DFT results

DFT (PBEsol) predicts that As substituting for Si in TiNbSi2 in Immm (under +0.5% of biaxial strain in the (001) plane (on the ordered crystal's own axes), 6.25% As) has a unit-cell edge length a of 3.554 Å, a unit cell dimension b of 4.497 Å, a lattice parameter c of 7.471 Å, an average bond length at the dopant site (12 nearest neighbors) of 2.852 Å and a relative change in mean atomic volume of 0.056 %. DFT (PBEsol) predicts that the (10-10) surface of MnPdGe in P-62m (16.3 Å film) has a surface energy γ of 1.62 J m⁻². DFT (PBEsol) gives a neutral vacant Ge site (VGe) in zinc-blende Si0.5Ge0.5 (32-atom cell) (remark: doubtful: the moment doesn't fit the electron count, so bands are partly filled on this k-mesh) a net μ_spin per cell of 0.667 Bohr magnetons and a largest local magnetic moment (spin contribution) of 0.038 Bohr magnetons. rev-vdW-DF2 predicts that ordered Sn0.5Ge0.5Se in Pmc2_1 has a heat of formation of -0.35 eV/atom. HSE06@PBE gives Tl6Al5GaS3Se9 in P31m a theoretical band gap of 1.23 eV. DFT (PBEsol) gives a C dopant on a P site (CP) in CuAu-ordered GaP0.5As0.5 (1 in 8) a substitution energy E_sub of 2.52 eV. Measurements on Co (fcc, Fm-3m) find a work function of 5 eV. DFT (PBEsol) predicts that the (110) surface of fcc cobalt (6.1 Å film) has a work function of 4.61 eV. SevenNet-0 (machine-learned potential) gives Ta2VC3 in Immm (remark: without LO-TO splitting) a highest Γ-point phonon frequency of 547 1/cm. SevenNet-l3i5 (machine-learned potential) gives the (11-20) surface of hexagonal cadmium selenide (6.4 Å film) a surface energy γ of 0.26 J m⁻². DFT (PBEsol) gives the (11-20) surface of molybdenum phosphide (MoP) in P-6m2 (4.8 Å film) an average nearest-neighbour interatomic distance of 2.393 Å, a slab thickness between the outermost nuclei of 3.676 Å and a minimum atomic pair distance r_min of 2.332 Å. AM05 gives a neutral vacant Mo site (VMo) in MoAl5 in P6_322 (48-atom cell) a density of states within about 0.4 eV of the Fermi energy of 0.245 states/eV per atom. BLYP gives Cd substituting for Al (next to 2 As and 2 P) in Al3P2As in Imm2 (1 in 15) (remark: doubtful: it includes the strain energy of another functional's geometry) a substitution energy E_sub of 2.29 eV. PBE+D3(BJ) predicts that ZrBr2Cl2 in P2 has a ⟨dNN⟩ for Cl of 2.415 Å and a ⟨dNN⟩ for Br of 2.562 Å. HSE06@PBE gives the (010) surface of GaAl2P2As in Imm2 (5.9 Å film) a VBM depth below vacuum of 5.89 eV. DFT (PBEsol) gives ordered Mg0.5Cd0.5HfRe2Fe2 in P1 a mean bond length at the Cd site for 16-fold coordination of 2.975 Å. Measurements on CaSi2 (P-3m1) find a volume of 22.25 Å³/atom (diffraction). r2SCAN meta-GGA predicts that 3R-calcium disilicide in R-3m has an average volume per atom of 22.4 Å³/atom. r2SCAN meta-GGA predicts that the (10-10) surface of H4NF in P6_3mc (3.8 Å film) has a slab thickness between the outermost nuclei of 3.294 Å and a minimum atomic pair distance r_min of 1.013 Å. DFT (PBEsol) predicts that ordered SnSe1.75S0.25 in R3m has a density ρ of 5.636 g cm⁻³, an average nearest-neighbour interatomic distance of 2.671 Å, a unit-cell edge length a of 7.584 Å, a lattice parameter c of 18.80 Å, a mean bond length at the S site for 3-fold coordination of 2.597 Å and a mean bond length at the Se site for 3-fold coordination of 2.711 Å. DFT (PBE) gives the (101) surface of ScV4N5 in P4/mmm (11.3 Å film) (remark: doubtful: the cells may differ in a second way, such as a distortion that only some of them made, so their differences needn't come from the stated change) a density of states within about 0.2 eV of the Fermi energy of 0.550 states/eV per atom. DFT-LDA predicts that a two-dimensional (2D) nanosheet of indium(III) bromide (InBr3) in C2/m (1 layer) has an E_vac − E_CBM of 4.21 eV. RPBE predicts that P substituting for C in HfZr2CN2 in P-3m1 (1 in 4) (remark: doubtful: it includes the strain energy of another functional's geometry) has a substitution energy E_sub of 1.35 eV. DFT-LDA predicts that the (11-20) surface of BeGePAs in R3m (7.5 Å film) has a theoretical minimum direct band gap of 0.722 eV. In the lab, TiNiSi (Pnma) shows a = 6.139 Å (powder, Guinier X-ray diffraction, on the paper's own axes). DFT (PBEsol) predicts that orthorhombic TiNiSi in Pnma has a unit-cell edge length a of 6.093 Å, a unit cell dimension b of 3.625 Å and a lattice parameter c of 6.951 Å. r2SCAN meta-GGA predicts that the (010) surface of cadmium antimonide (CdSb) in Pbca (8.2 Å film) has an E_vac − E_CBM of 3.75 eV.